Computed values

crystal; symmetry; case; method; remark; result; measured
KGd(CO3)2; Pmc21; -; PBEsol, at the ground state's structure; -; estimated energy separation from the Ce³⁺ 5d state to the conduction band minimum 0.50 eV; -
V₂C; P-3m1, no. 164; -; r²SCAN; -; "density ρ 5.86 g/cm³; E_hull (compound itself excluded from the hull) 12 meV per atom; atomization energy per atom 6.21 eV/atom; density of states at the Fermi level 0.35 per eV per atom"; density = 5.75 g/cm³ (Mo2C type, x-ray)
Ga₂Si₂O₇; P2₁/c, no. 14; element: Si; r2SCAN, with a core hole; -; "mean Si 2p3/2 BE (with core hole) 99.56 eV; span of 2p3/2 XPS binding energies over all silicon sites 0.00 eV"; -
CoNi₇Si₈; P-1, no. 2; (010) facet, no spin; r²SCAN; -; work function φ 4.7 eV; -
NdRh₂P; Cmcm, no. 63; -; r²SCAN; -; cell volume per atom 18 Å^3/atom; -
GdBiS3; Pnma; (101) surface, against: GaAs; band alignment (HSE06, as a correction to r2SCAN+rVV10); -; "ΔEc relative to GaAs (HSE06, most stable surface) -0.29 eV; VBO for holes coming from GaAs (HSE06, most stable face) 1.21 eV; lowest carrier injection barrier from GaAs calculated with the HSE06 hybrid functional -0.29 eV"; -
Lu₇Y₈InO₁₆(O₂)₈; Cm, no. 8; -; r²SCAN; -; cell volume per atom 12 Å^3/atom; -
CuInSeS; I212121; -; DD-r2SCANH with spin-orbit coupling; -; theoretical Eg 0.8 eV; CuInSeS (alloy, I-42d): band gap = 1.2 eV
Pd₁₃B₂; P-1, no. 2; (10-2) facet; r²SCAN; -; γ_surf 1.7 J m-2; -
KLiTiO₃; C2/c, no. 15; -; TASK; -; theoretical min. direct gap minus Eg (TASK mGGA) 0.06 eV; -
Cs₃InO₃; P2₁/c, no. 14; -; r²SCAN; -; net spin moment 0.0 μB per atom; -
CaNiGe₂; Cmcm, no. 63; (110) facet; RPBE; on (110), S next to Ca, H to Ca and Ge; RPBE dissociative adsorption energy of H₂S (adjacent fragments) -1.04 eV; -
V₄Zn₅; I4/mmm, no. 139; -; r²SCAN; -; "density ρ 7.13 g/cm³; E_hull (compound itself excluded from the hull) 17 meV per atom; atomization energy per atom 2.98 eV/atom; density of states at the Fermi level 0.55 per eV per atom"; -
NaYI₄; P2/c, no. 13; -; HSE06; -; theoretical Eg 3.9 eV; -
Pd₇Ag₂; P-31m, no. 162; -; r2SCAN+rVV10; -; cell volume per atom 15 Å^3/atom; -
TlHP₂O₇; P2₁/c, no. 14; -; r2SCAN+rVV10; -; incompressibility 27 GPa; -